BaAgZn₂ (space group R3m)
functional: HSE06
V/N: 26.7 Å^3/atom

CdHgS₂ (space group P3m1)
functional: HISS
V/N: 25.3 Å^3/atom

SrAg₂SiTe₄ (space group I222)
functional: HSE06
V/N: 31.2 Å^3/atom

InGaS₂Se (space group Cmc2₁)
functional: r2SCAN+D3(BJ)
V/N: 23.3 Å^3/atom

BaLaPd2P2 (space group P-3m1)
functional: r2SCAN+SOC
V/N: 22.8 Å^3/atom

Sc₂SnSe (space group R3̄m)
functional: PET-OMat-S (machine-learned potential)
V/N: 22.6 Å^3/atom

Sc4S (space group R-3m), at 1 GPa
functional: HISS
V/N: 22.6 Å^3/atom

BiMoN₃ (space group Cmcm), (001)-plane biaxial strain: -3%
functional: LDA
V/N: 13.2 Å^3/atom

Li₄OBr₂ (space group I4/mmm), ε_[110] = +2.25%, uniaxial
functional: PBEsol+D3
V/N: 14.6 Å^3/atom

Zn₃AlO₄ (space group I4̄2m)
functional: PBEsol
V/N: 11.7 Å^3/atom

Hf3NbNi2 (space group Fmm2)
functional: LDA
V/N: 16.2 Å^3/atom

WSTe (space group F4̄3m)
functional: mBEEF
V/N: 22.4 Å^3/atom

PtNi₂Si₄ (space group R3̄m)
functional: BLYP
V/N: 14.7 Å^3/atom

ZrPd3Au2 (space group Cmmm), +2% biaxial strain in the (001) plane
functional: EAM (force field)
V/N: 17.2 Å^3/atom

GaGe₂Sb (space group I4̄2d), at a pressure of 4.5 GPa
functional: HSE06
V/N: 24.5 Å^3/atom

Rb₂ZrCl₆ (space group R3̄), (112̄0)-plane biaxial strain: +2.4%
functional: PET-MAD-S 1.6+D3(BJ) (machine-learned potential)
V/N: 29.5 Å^3/atom
experimental value: unstrained Rb2ZrCl6 (Fm-3m): volume 29.29 Å³/atom (diffraction)

LuSbSe (space group I4/mmm)
functional: SevenNet-0 (machine-learned potential)
V/N: 25.0 Å^3/atom

α-AgGaO₂, at a pressure of 10 GPa
functional: LDA
V/N: 11.1 Å^3/atom
experimental value: AgGaO2 (Pna21) at ambient pressure: volume 13.59 Å³/atom (293 K, diffraction)

chalcopyrite ZnSiN₂, (110)-plane biaxial strain: +3%
functional: HSE06
V/N: 10.7 Å^3/atom

Zr₄GaSi (space group I422)
functional: PBEsol
V/N: 19.3 Å^3/atom

PoTeSe₄ (space group P2/m)
functional: rVV10
V/N: 29.4 Å^3/atom

MgAgBi (space group P6₃mc)
functional: r2SCAN
V/N: 24.6 Å^3/atom

GaBP₂ (space group P4̄m2)
functional: PET-OMat-S (machine-learned potential)
V/N: 15.9 Å^3/atom

HfSnO₄ (space group P2₁/c)
functional: PBEsol
V/N: 12.3 Å^3/atom